MgTe (P6₃mc), +3% [112̄0] uniaxial strain, lateral dimensions fixed by HSE06@PBE => calculated Eg^dir 3.050 eV [measured: unstrained MgTe (F-43m): band gap = 3.6 eV]
AgCoO2 (R-3m), +4.5% shear strain between [0001] and [11-20] by PBE => calculated Eg^dir 0.546 eV
PbTiO₃ (R3m), -1% [0001] uniaxial strain by LDA => calculated Eg^dir 2.087 eV
MgZn₂Se₃ (P3m1), under an applied pressure of 2 GPa by HSE06@PBE => calculated Eg^dir 2.525 eV
ScGe₂SbTe₅ (P3m1), (0001)-plane biaxial strain: -1% by PBEsol0 => calculated Eg^dir 1.278 eV
ScNbO₄ (Cmmm) by SCAN => calculated Eg^dir 2.606 eV [measured: ScNbO4 (monoclinic wolframite-type, P2/c): band gap = 4.8 eV (powder, UV-vis diffuse reflectance)]
ordered CdSe₀.₅Te₀.₅ (P3m1) by PBE+D3(BJ) => calculated Eg^dir 0.195 eV
alpha-quartz SiO2 (P3121), +2.4% biaxial strain in the (0001) plane by HSE06@PBE => calculated Eg^dir 7.857 eV [measured: unstrained SiO2 (P42/mnm): optical gap = 8.75 eV (single crystal, 290 K, optical absorption threshold)]
AgHgBiS₃ (Cc) by LDA => calculated Eg^dir 1.057 eV
Cs₂SnI₆ double perovskite, -1% [111] uniaxial strain by PBE => calculated Eg^dir 0.247 eV
ordered W₀.₅Mo₀.₅S₂, isolated sheet, biaxial strain ε∥ = +0.5% by HSE06 => calculated Eg^dir 2.177 eV
K4SrSe2F2 (P4/mmm) by HSE06+D3(BJ) => calculated Eg^dir 2.180 eV